Task: estimate the DFT-PBE result for Sc2O3 in R-3c, #167.
Answer: volume 11.9 Å3/atom
Experimentally, Sc2O3 (Ia-3) has a volume of 11.92 Å³/atom (diffraction).

Task: estimate the DFT-PBE result for LaMnSi2 in Cmcm.
Answer: lattice parameter along the a axis 4.159 Å, b lattice parameter 17.73 Å, c-axis length 4.026 Å, mass per unit volume 5.594 g/cc, nearest-neighbor distance averaged over all atoms 2.565 Å and separation of the closest pair of atoms 2.372 Å
In experiments on it, a = 4.191, b = 17.68, c = 4.073 Å (293 K, diffraction, on the paper's own axes).

Q: What does DFT-PBEsol give for the (100) CaNi2Si2 surface in I4/mmm, #139 (5.9 Å film)?
A: The surface energy is 1.56 J/m^2.

Q: What does DFT-PBEsol give for the (101) tetragonal TlInSe2 surface (7.8 Å film)?
A: The ionization potential is 4.96 eV.

Q: What does DFT-PBE give for a nanosheet of InGaSeTe?
A: The lattice parameter along the a axis is 4.101 Å, the nearest-neighbor distance averaged over all atoms is 2.667 Å, the thickness between the outermost atoms is 5.197 Å and the Se–neighbour distance averaged over the 3 closest atoms is 2.681 Å.

Q: What does PET-OMat-S (machine-learned potential) give for a neutral Zn vacancy in Zn2SSe in P-4m2 (32-atom cell, from the pure elements)?
A: The ΔEf is 3.48 eV.

Q: What does EAM (force field) give for the (110) bcc Nb surface (7.0 Å film)?
A: The surface energy is 2.06 J/m^2.
In the lab, Nb (Im-3m) shows a mean surface energy of 2.1 J/m² (high temperature, near melting point).

Task: estimate the PBE+U result for ZrHfTiGeO8 in Pm, #6.
Answer: harmonic mean of the directional hole effective masses 2.946 m_0

Task: estimate the DFT-PBEsol result for the point defect Cu_Ni in Co3NiSi8 in I4/mmm, #139 (1 in 4).
Answer: electronic DOS in a window of about ±0.4 eV centered on the Fermi energy 0.250 states/eV per atom

Q: What does DFT-r2SCAN give for MgSn2ZnO4 in Cmmm, #65?
A: The Sn–neighbour distance averaged over the 6 closest atoms is 2.457 Å.

Q: What does EAM (force field) give for CoNi3Ag4Cu8 in P3m1?
A: The polycrystalline shear modulus in the Voigt-Reuss-Hill approximation is 30.17 GPa, the Hill-averaged Young's modulus is 83.58 GPa, the elastic stiffness constant C11 is 153.3 GPa, the elastic stiffness constant C12 is 106.8 GPa, the elastic stiffness constant C13 is 88.08 GPa and the elastic stiffness constant C33 is 225.3 GPa.

Task: estimate the DFT (LDA) result for the point defect Zr_i^0 in Zr2S3Se in P3m1, #156 (24-atom cell).
Answer: electronic DOS in a window of about ±0.4 eV centered on the Fermi energy 0.467 states/eV per atom

Q: What does DFT-PBE give for Sr3Zr2SnO9 in Cmmm?
A: The volume is 14.3 Å3/atom.

Task: estimate the DFT-PBE result for a neutral Ta vacancy in TaAl in R-3m (32-atom cell, Ta-rich) (remark: doubtful).
Answer: ΔEf 1.94 eV

Task: estimate the DFT (LDA) result for GeScBiTe4 in I-4m2, #119.
Answer: volume 29.7 Å3/atom

Task: estimate the DFT-PBEsol result for a sheet of Mo2S3Se.
Answer: harmonic mean of the directional hole effective masses 0.590 m_0

Task: estimate the DFT-PBE result for a neutral Cr vacancy in C40 CrSi2 in P6222 (27-atom cell).
Answer: computed HOMO-LUMO gap 0.000 eV

Q: What does PET-OMat-S (machine-learned potential) give for FePtSi2 in P2_1, #4?
A: The volume is 12.6 Å3/atom.

Q: What does DFT-PBE give for a slab model of the (110) surface of MgPd (about 9 Å thick, with Ca for the outermost Mg)?
A: The nearest-neighbor distance averaged over all atoms is 2.752 Å, the thickness between the outermost atoms is 7.883 Å and the first-neighbor distance from a substitutional site to the film's host atoms is 2.855 Å.

Q: What does SevenNet-l3i5 (machine-learned potential) give for the (101) tetragonal PtS surface (15.1 Å film)?
A: The surface energy is 0.65 J/m^2.

Task: estimate the SevenNet-l3i5 (machine-learned potential) result for the point defect Cu_Zn in MgZnSn2O6 in R3, #146 (1 in 4).
Answer: ΔE_sub 2.27 eV

Task: estimate the LAK result for the point defect V_Ta^0 (site 1 of 5) in TaC in P3m1, #156 (30-atom cell).
Answer: electronic DOS in a window of about ±0.4 eV centered on the Fermi energy 0.358 states/eV per atom

Task: estimate the DFT-r2SCAN result for HfTiMo2Si4 in C2/m, #12.
Answer: lattice parameter along the a axis 12.73 Å, b lattice parameter 4.076 Å, c-axis length 4.761 Å, mass per unit volume 7.196 g/cc, nearest-neighbor distance averaged over all atoms 2.530 Å and β (conventional cell) 97.58 deg

Q: What does DFT-PBEsol give for the point defect In_Cd in Li2CdPb in Fm-3m, #225 (1 in 8) (remark: doubtful)?
A: The ΔE_sub is -0.11 eV.